Computed values

r²SCAN+rVV10 predicts that orthorhombic barium holmium sulfide BaHo2S4 (space group Pnma, orthorhombic) has an effective electron mass in the b direction of 0.29 m_e, a conduction-band effective mass along c of 0.61 m_e and an a-axis electron effective mass of 1.0 m_e.
r²SCAN+U+rVV10 predicts that rhombohedral lead vanadium bromide Pb3VBr8 (space group R-3m, rhombohedral) has an E_above_hull of 54 meV/atom, a ρ_calc of 5.46 g/cm3 and a DFT+SOC formation energy of -0.969 eV atom⁻¹.
As measured, MnSb2O6 (P321) has a band gap of 1.78 eV (nanostructure, photoacoustic spectroscopy). HSE06 hybrid DFT predicts that MnSb2O6 (space group C2/m) has a calculated direct gap E_g^dir of 0.08 eV.
r²SCAN+rVV10 gives monoclinic thallium lanthanum praseodymium telluride Tl3LaPr2Te6 (space group C2/m, monoclinic) an energy separation between the two highest valence bands of 0.86 eV.
r2SCAN meta-GGA gives cubic Ba-Sn compound BaSn2 (space group Fd-3m, cubic) a nearest-neighbour Sn–Sn distance of 3.24 angstrom and a shortest Ba–Sn distance of 3.80 angstrom.
HSE06 hybrid DFT gives Ga2Te2ICl (space group Cm) a calculated direct gap E_g^dir of 1.85 eV, a calculated energy gap including spin-orbit interaction of 1.31 eV and a calculated SOC-corrected minimum direct gap of 1.72 eV.
r2SCAN meta-GGA predicts that LaPdAg4 (space group F-43m) has a La 5d partial density of states at the Fermi level per eV per La atom of 1.84, a La 4f partial density of states at the Fermi level per eV per La atom of 0.11, a Pd 4d partial density of states at the Fermi level per eV per Pd atom of 0.13 and an Ag 4d partial density of states at the Fermi level per eV per Ag atom of 0.085.
r2SCAN meta-GGA gives orthorhombic Y-Cu-Ga compound Y3Cu2Ga9 (space group Immm, orthorhombic) an E_f of -0.54 eV atom⁻¹.
r²SCAN+SOC predicts that CaBr2·2H2O (space group C2/m) has a hole-band spin splitting of 0.00 meV, a valence-band spin-splitting strength α_v of 0.00 eV Å, a spin splitting of the conduction band of 0.00 meV and a linear spin-splitting coefficient of the conduction band of 0.00 eV Å.
r²SCAN+rVV10 predicts that monoclinic rubidium promethium dysprosium telluride Rb3Pm2DyTe6 (space group C2/m, monoclinic) has an effective electron mass in the b direction of 0.42 m_e, an a-axis electron effective mass of 0.42 m_e and an electron effective mass perpendicular to the ab plane of 0.72 m_e.
r2SCAN meta-GGA predicts that rhombohedral lutetium bismuth oxide LuBiO3 (space group R3c, rhombohedral) has a per-atom electron population of the occupied Lu(5d) states of 1.2, a Lu 5d-band center vs. VBM (occupied states) of -2.89 eV, a per-atom electron population of the occupied Lu(4f) states of 14, a Lu 4f-band center vs. VBM (occupied states) of -1.77 eV, a per-atom electron population of the occupied Bi(6s) states of 1.7 and a Bi 6s-band center vs. VBM (occupied states) of -8.03 eV.
r²SCAN+rVV10 predicts that monoclinic Cs2Cd2SeS2 (space group C2/m, monoclinic) has an energy separation between the two highest valence bands of 0.59 eV.
r2SCAN meta-GGA predicts that rhombohedral Ba-In-Bi compound Ba2In15Bi2 (space group R-3m, rhombohedral) has a per-atom electron population of the occupied Ba(5p) states of 6.0, a centre of gravity of the occupied Ba 5p states with respect to the Fermi energy of -14.51 eV, a per-atom electron population of the occupied In(5s) states of 1.3, a centre of gravity of the occupied In 5s states with respect to the Fermi energy of -4.96 eV, a per-atom electron population of the occupied In(5p) states of 1.9 and a centre of gravity of the occupied In 5p states with respect to the Fermi energy of -3.36 eV.
r2SCAN meta-GGA gives rhombohedral strontium nitride Sr3N2 (space group R-3c, rhombohedral) a bandgap pressure coefficient α_P of 41.0 meV/GPa, a calculated volumetric deformation potential of the energy gap of -2.36 eV, a calculated slope of the minimum direct gap vs. ln(V/V_0) of -2.50 eV and a bulk modulus of 57.7 GPa.
r²SCAN+rVV10 predicts that trigonal thallium silver bismuth bromide TlAgBiBr6 (space group P-31c, trigonal) has an E_f of -0.65 eV atom⁻¹.
r2SCAN meta-GGA predicts that AcNpN3 (space group R-3c) has an E_above_hull of 0.0 meV/atom, a cohesive energy of the solid of 5.99 eV atom⁻¹, a ρ_calc of 10.85 g/cm3 and a DFT+SOC formation energy of -1.583 eV atom⁻¹.
r²SCAN+U predicts that cubic nickel thorium fluoride NiThF6 (space group Fm-3m, cubic) has a ΔE to next VB (same spin) of 0.00 eV.
r²SCAN+rVV10 predicts that orthorhombic strontium tin sulfide SrSnS2 (space group Pmn21, orthorhombic) has an E_above_hull of 65 meV/atom, a cohesive energy of the solid of 4.34 eV atom⁻¹, a ρ_calc of 4.29 g/cm3 and a DFT+SOC formation energy of -1.441 eV atom⁻¹.
r2SCAN meta-GGA gives tetragonal Ti-V-Cr compound TiVCr (space group I4mm, tetragonal) an absorptive part of the interband relative permittivity at 0.5 eV of 35, an absorptive part of the interband relative permittivity at 0.75 eV of 47, an absorptive part of the interband relative permittivity at 1 eV of 27, an absorptive part of the interband relative permittivity at 1.25 eV of 23, an absorptive part of the interband relative permittivity at 1.5 eV of 29 and an absorptive part of the interband relative permittivity at 2 eV of 24.
r2SCAN meta-GGA gives tetragonal Sc-Co-In compound Sc2CoIn (space group P4/mmm, tetragonal) a per-atom electron population of the occupied In(5p) states of 2.6 and a centre of gravity of the occupied In 5p states with respect to the Fermi energy of -2.55 eV.
r²SCAN+rVV10 shifted to the HSE06 gap predicts that triclinic C15H19NO4 (space group P-1, triclinic) has an index of refraction at 38° to the b-axis for a wavelength of 589 nm of 1.58, a n (λ = 589 nm, E nearly ⊥ bc) of 1.79 and a principal refractive index at 589 nm (axis inclined 29° to c) of 1.87.
HSE06 hybrid DFT gives trigonal lithium cerium fluoride Li2CeF6 (space group P-31m, trigonal) a calculated direct gap E_g^dir of 5.13 eV and a calculated energy gap including spin-orbit interaction of 5.02 eV.
r2SCAN meta-GGA predicts that monoclinic Mg-Pd-Ga compound Mg17PdGa11 (space group Cm, monoclinic) has a product of resistivity and electron mean free path along the least favourable axis of 22.7 ×10⁻¹⁶ Ω m².
r²SCAN+rVV10 predicts that monoclinic sodium lanthanum bromide NaLaBr4 (space group P2/c, monoclinic) has an absolute value of eQV_zz/h at the lanthanum nucleus of 26.4 MHz and a position of the highest-frequency peak in the lanthanum NQR spectrum of 5.63 MHz.